Calculated properties

Crystal & Space group & System & Theory & Remark & Result & expt. \\
\hline
triclinic K3BiO4 & P-1 & neutral native O interstitial (O_i), supercell size: 32 atoms & DD-RSH-CAM & - & calculated widest gap near the Fermi level 4.992 eV; calculated gap between filled and empty levels 4.992 eV & - \\
orthorhombic Hf2TiGeO8 & Pmmm & - & HSE06 hybrid DFT & - & calculated widest gap near the Fermi level 3.530 eV; calculated gap between filled and empty levels 3.530 eV & - \\
rhombohedral Sr3CaIrO6 & R-3c & F at the O position (F_O), substitution level 1/24 & HSE06 hybrid DFT & doubtful: the cells may differ in a second way, such as a distortion that only some of them made, so their differences needn't come from the stated change & calculated widest gap near the Fermi level 2.485 eV; calculated gap between filled and empty levels 1.025 eV & - \\
orthorhombic LiTiNO & Pmmn & neutral O monovacancy (V_O), supercell size: 32 atoms & r2SCANh & doubtful: the moment doesn't fit the electron count, so bands are partly filled on this k-mesh & calculated widest gap near the Fermi level 1.173 eV; calculated gap between filled and empty levels 0.000 eV; net spin moment of the cell 1 μB; largest spin moment on one atom 0.135 μB & - \\
tetragonal Li2AcBS4 & I-42m & - & HSE06 hybrid DFT & - & calculated widest gap near the Fermi level 2.833 eV; calculated gap between filled and empty levels 2.833 eV & - \\
La2PdZnO6 & R-3 & neutral La vacancy, 30-atom cell & sX-LDA & - & calculated widest gap near the Fermi level 2.202 eV; calculated gap between filled and empty levels 2.202 eV; net spin moment of the cell 3 μB; largest spin moment on one atom 0.910 μB & - \\
monoclinic ordered Ge0.2Si0.8C & C2 & neutral C monovacancy (V_C) (site 3 of 3), supercell size: 40 atoms & HSE06 hybrid DFT & - & calculated widest gap near the Fermi level 0.891 eV; calculated gap between filled and empty levels 0.000 eV & - \\
monoclinic hafnium triselenide & P2_1/m & Pd at the Se position (Pd_Se) (site 3 of 3), substitution level 1/24 & DFT-LDA & - & calculated widest gap near the Fermi level 0.408 eV; calculated gap between filled and empty levels 0.408 eV & undoped HfSe3 (P21/m): band gap 1.02 eV \\